{"formula": "Bi1 Sb2 Te4", "sg": "No. 166", "xc": "vdW-DF2", "remark": "doubtful", "DOS near EF (about ±0.4 eV) [states/eV per atom]": 0.461}
{"formula": "platinum silver silicide (Pt5AgSi)", "sg": "No. 123", "case": "point defect H_i (q = 0), periodic cell with 28 atoms", "xc": "TM", "DOS near EF (about ±0.4 eV) [states/eV per atom]": 0.678}
{"formula": "tantalum tungsten carbide (Ta4WC5)", "sg": "No. 12", "xc": "DFT-PBEsol", "ΔEf [eV atom⁻¹]": -0.52}
{"formula": "yttrium zirconium oxide (Y3ZrO)", "sg": "No. 166", "case": "point defect W_Zr, 1 of 7 replaced", "xc": "r2SCAN-L", "remark": "doubtful: it includes the strain energy of another functional's geometry", "substitution energy E_sub [eV]": 1.21}
{"formula": "Pd-Ni-Al compound PdNi2Al3", "sg": "No. 123", "case": "(110) slab, 6.2 Å thin film", "xc": "DFT-r2SCAN", "surface formation energy [J m-2]": 1.61}
{"formula": "Bi2 C1 Ti6(101)", "sg": "No. 139", "case": "4.8 Å thin film", "xc": "SOGGA", "E_vac − EF [eV]": 3.98}
{"formula": "C1 Si9 Sn2", "sg": "No. 156", "case": "point defect Ga_Si (site 6 of 9), 1 of 27 replaced", "xc": "DFT-HSE06", "DOS near EF (about ±0.4 eV) [states/eV per atom]": 0.059}
{"formula": "Ti-Nb-Zn compound TiNbZn4", "sg": "No. 216", "case": "point defect Ga_Zn, 1 of 16 replaced", "xc": "DFT-r2SCAN", "DOS near EF (about ±0.4 eV) [states/eV per atom]": 0.872}
{"formula": "cobalt monogermanide(100)", "sg": "No. 62", "case": "13.4 Å thin film", "xc": "DFT-PBEsol", "calculated energy band gap [eV]": 0.00, "experiment": "bulk CoGe (P213): band gap = 0 eV (metallic, no gap)"}
{"formula": "Pt3 Se5 Te1", "case": "point defect Bi_Te in a sheet, 1 of 4 replaced", "xc": "r2SCAN+SOC", "remark": "doubtful", "E_vac − EF [eV]": 5.52}
{"formula": "Hg1 Se1 Te4 Zn4", "sg": "No. 160", "xc": "PET-OMat-S+D3(BJ) (machine-learned potential)", "volume [A^3/atom]": 28.4}
{"formula": "Cu1 F6 Ge1", "sg": "No. 2", "case": "point defect V_Cu (q = 0), 32-atom supercell, referenced to the pure elements", "xc": "SOGGA11", "remark": "doubtful: it includes the strain energy of another functional's geometry", "defect formation enthalpy ΔHf [eV]": 3.41}